C18H15BrF3NO (P1): theory against experiment

Volume
- calculated, SevenNet-l3i5+D3(BJ) (machine-learned potential): 10.19 Å³/atom
- calculated, r2SCAN+rVV10: 10.08 Å³/atom
- calculated, r2SCAN+D3(BJ): 10.22 Å³/atom
- calculated, LDA: 9.496 Å³/atom
- measured: 10.73 Å³/atom (233 K, diffraction)